Simulation summary

Crystal & Space group & Method & Average volume per atom [A^3/atom] & measured \\
\hline
Bi$_{4}$CsTe$_{6}$ & C2/m & HSE06 & 37.9 & volume 36.49 Å³/atom (293 K, diffraction) \\
pyrite-type ZnS$_{2}$ & - & rVV10 & 18.3 & - \\
scheelite ZrGeO$_{4}$ & - & r²SCAN+rVV10 & 10.4 & volume 10.41 Å³/atom (diffraction) \\
Li$_{2}$SiO$_{3}$ & Cmc2$_{1}$ & r²SCAN0 & 9.6 & volume 9.84 Å³/atom (diffraction) \\